Calculated properties

rev-vdW-DF2 run on WRe2S2Se4 (P3m1) finished: calculated band gap = 0.00 eV
vdW-DF2 run on Zr2B3 (Cmcm), +2% uniaxial strain along [001] finished: calculated band gap = 0.00 eV
r2SCAN meta-GGA run on EuZnIn (Imm2, #44), under biaxial strain of +1.6% in the (001) plane, other dimensions fixed finished: calculated band gap = 0.00 eV
B3LYP run on InGa3N4 (Pmm2) finished: calculated band gap = 2.40 eV; vs observed: In0.25Ga0.75N (alloy, wurtzite, P63mc): band gap 2.71 eV (film, spectroscopic ellipsometry)
HSE06 hybrid DFT run on SnS2O8 (C2/m), at 2 GPa finished: calculated band gap = 4.83 eV
r2SCAN+rVV10 run on 1T-NiTe2 (P-3m1) finished: calculated band gap = 0.00 eV; vs observed: band gap 0 eV (a metal, no gap)
DFT (PBEsol) run on lead orthogermanate (I4/mmm, #139) finished: calculated band gap = 1.16 eV
r2SCAN+rVV10 run on RhAu8 (I4/mmm, #139) finished: calculated band gap = 0.00 eV
HISS run on LiLuNiSn (F-43m, #216) finished: calculated band gap = 0.51 eV
SCAN+rVV10 run on La2PdPtGa2N2 (P2_1/m, #11) finished: calculated band gap = 0.00 eV
BEEF-vdW run on Y2Ni4AlSi3 (P-4m2) finished: calculated band gap = 0.00 eV
DFT (PBEsol) run on CoCu3 (Cmmm, #65), constrained to the CoPt3 lattice finished: calculated band gap = 0.00 eV
HSE06 hybrid DFT run on Au2CdTe2 (P21/m), on the lattice of In2CdTe2 finished: calculated band gap = 0.00 eV
DFT (PBEsol) run on In4Sn4Bi3Sb (P-43m, #215), P = 2 GPa finished: calculated band gap = 0.00 eV
DFT-LDA run on ScAlN2 (C2/m, #12) finished: calculated band gap = 0.62 eV
BEEF-vdW run on Ru4IrCo (P3m1, #156) finished: calculated band gap = 0.00 eV
mBJ run on B3 magnesium selenide, under biaxial strain of +1.5% in the (001) plane finished: calculated band gap = 3.92 eV; vs observed: unstrained MgSe (zinc blende, F-43m): band gap 4.05 eV (300 K)
r2SCAN meta-GGA run on MoCu3S4 (Ima2) finished: calculated band gap = 0.00 eV
HSE06 hybrid DFT run on Ge2H4O2SSe (Pc, #7) finished: calculated band gap = 3.24 eV
r2SCAN+rVV10 run on Hg3SnSe3Te (Amm2) finished: calculated band gap = 0.00 eV
HSE06 hybrid DFT run on Zn7Al3 (C2/m, #12) finished: calculated band gap = 0.00 eV
DFT-LDA run on MgPb4SSe4 (I4/m, #87), under biaxial strain of +1% in the (001) plane finished: calculated band gap = 0.75 eV
PBEsol+DMFT run on Sc3Fe2RuSi3 (Amm2, #38), under biaxial strain of -3.6% in the (001) plane finished: calculated band gap = 0.00 eV
DD-RSH-CAM run on Cs2NaGaBr6 (Fm-3m, #225) finished: calculated band gap = 4.05 eV
HSE06 hybrid DFT run on Mg3Sn2S2Te3 (R3m, #160) finished: calculated band gap = 0.31 eV
DFT (PBEsol) run on CsKMoBr6 (F-43m, #216) finished: calculated band gap = 0.00 eV
evGW0@r2SCAN run on Ca3HfTiO7 (I4mm) finished: calculated band gap = 4.02 eV
HSE06 hybrid DFT run on zinc titanium nitride (I-42d, #122) finished: calculated band gap = 2.74 eV
r2SCAN+D3(BJ) run on BiInTe3 (R3m), on the lattice of BiAsTe3 (remark: doubtful: the gap is so narrow that the bands may be crossed or inverted) finished: calculated band gap = 0.11 eV
BLYP run on Sc2FeZn4Ge2 (I4/mmm, #139), FM ordering finished: calculated band gap = 0.00 eV
r2SCAN meta-GGA run on NbRh2Zn (Fm-3m, #225) finished: calculated band gap = 0.00 eV
r2SCAN+rVV10 run on C22H14N2 (P2_1/c, #14), P = 1 GPa finished: calculated band gap = 2.26 eV